First-principles data

Q: What does MACE-MPA-0 (machine-learned potential) give for C2LaNb (P4/mmm, #123) (remark: without LO-TO splitting)?
A: The highest phonon wavenumber at q = 0 (without LO–TO splitting) is 539 cm^-1.

Task: estimate the GGA-PBEsol result for C4NbTa2V (Pmm2, #25).
Answer: computed band gap Eg 0.0 eV

Q: What does B3LYP give for Hf2SSe3 (P3m1, #156)?
A: The computed lowest direct band-gap energy E_dir is 2.376 eV.
Measurements on Hf2SSe3 (alloy, P-3m1) find a band gap of 1.35 eV (300 K, optical absorption edge).

Q: What does PBE0 give for AlAs3Ga2 (P3m1, #156) (under biaxial strain of -1.5% in the (0001) plane)?
A: The computed lowest direct band-gap energy E_dir is 2.263 eV.

Task: estimate the GGA-PBEsol result for BaCrSb2 (I4/mmm, #139) (uniaxially strained by +1.6% along [001]).
Answer: strain averaged over the two transverse directions -0.490 %

Task: estimate the GGA-PBE result for FeGe4Mn3 (R3, #146).
Answer: lattice parameter a 6.713 Å, lattice parameter c 8.184 Å, volumetric mass density 7.973 g/cc, average nearest-neighbor distance 2.408 Å, shortest Mn–neighbor distance in the first coordination shell 2.419 Å and longest Mn–X distance (X = first-shell neighbor) 2.925 Å

Q: What does GGA-PBE give for a sheet of LuNbS6?
A: The work function φ is 5.8 eV.

Task: estimate the GGA-PBEsol result for CdMgSe2 (P3m1, #156).
Answer: elastic constant C13 35.77 GPa, elastic constant C33 75.15 GPa, elastic constant C44 12.75 GPa, polycrystalline Poisson's ratio ν (Hill average) 0.366, longitudinal sound velocity vl (polycrystalline) 3.906 km s⁻¹ and aggregate shear-wave velocity VS 1.795 km s⁻¹

Task: estimate the SevenNet-0 (machine-learned potential) result for Cd2Mg5O7 (I4/mmm, #139).
Answer: formation energy per atom -2.2 eV atom⁻¹

Q: What does GGA-PBE give for Sr2ZnWO6 (P21/c) (+2% biaxial strain in the (001) plane)?
A: The computed band gap Eg is 2.9 eV.

Task: estimate the HSE result for wurtzite ZnSe (P63mc).
Answer: computed band gap Eg 2.8 eV
Measurements on it find a band gap of 2.83 eV (wurtzite, 300 K, direct).

Task: estimate the HSE06@PBE result for AsClLi4 (R-3m, #166).
Answer: computed lowest direct band-gap energy E_dir 1.064 eV

Task: estimate the rev-vdW-DF2 result for S3TeTi2 (P3m1, #156) (in the Mo2S3Te lattice).
Answer: computed band gap Eg 0.0 eV

Q: What does PBE+D3(BJ) give for CuI4In (P-3m1, #164) (under biaxial strain of -1.2% in the (0001) plane)?
A: The ε⊥ (normal to the (0001) plane) is 1.264 %.

Q: What does GGA-PBEsol give for Ba3Ca (Pm-3m)?
A: The formation energy per atom is 0.1 eV atom⁻¹.

Task: estimate the PET-OMat-S (machine-learned potential) result for Mn2Ni4InGa (R-3m) (-3.6% uniaxial strain along [1-100]).
Answer: atomic volume 13 Å3/atom

Q: What does AM05 give for CuInO8W2 (C2/c, #15) (under biaxial strain of +0.5% in the (001) plane)?
A: The strain energy is 0.347 meV per atom and the avg. in-plane stress (+ = tension) is 0.889 GPa.

Q: What does GGA-PBEsol give for Cr5Te8 (P-3m1, #164) (pressurized to 2 GPa)?
A: The mean density of states in a window of roughly ±0.4 eV centred on EF is 0.470 states/eV per atom, the spin polarization ratio near the Fermi energy is 60.05 % and the maximum local spin moment is 2.761 μ_B.

Q: What does GGA-PBEsol give for Al6Ni5Pd (C2/m, #12) (under biaxial strain of -0.75% in the (010) plane)?
A: The lattice parameter a is 8.152 Å, the unit cell dimension b is 5.847 Å, the lattice parameter c is 6.423 Å, the volumetric mass density is 6.418 g/cc, the average nearest-neighbor distance is 2.478 Å and the shortest Ni–neighbor distance in the first coordination shell is 2.467 Å.

Q: What does HSEsol give for Ge2Sb4Se3Te5 (R3m, #160) (remark: doubtful: the step to a band edge, which was taken from another method's bands, may not hold here)?
A: The computed lowest direct band-gap energy E_dir is 0.269 eV.

Task: estimate the GGA-PBE result for SiGe (Cm) (-1.6% biaxial strain in the (001) plane).
Answer: atomic volume 22 Å3/atom

Task: estimate the r²SCAN result for HfMo2N3 (C2/m, #12) (uniaxially strained by +0.8% along [010]).
Answer: atomic volume 11 Å3/atom

Q: What does rigid-ion Morse (force field) give for Mg3ZnO4 (P4/mmm) (at 5 GPa)?
A: The lowest ω_opt(Γ) (< 0 if imaginary) is 149.8 cm^-1.

Task: estimate the GGA-PBE result for B6Cr12Mn11 (Fm-3m, #225).
Answer: formation energy per atom -0.2 eV atom⁻¹